C26H8F4N4S2 (P21/c): theory against experiment

### Volume
| source | value | notes |
|---|---|---|
| HSE06+D3 | 11.96 Å³/atom | calculated |
| rVV10 | 11.45 Å³/atom | calculated |
| r2SCAN+D3(BJ) | 11.46 Å³/atom | calculated |
| expt. | 12.05 Å³/atom | 298 K, diffraction |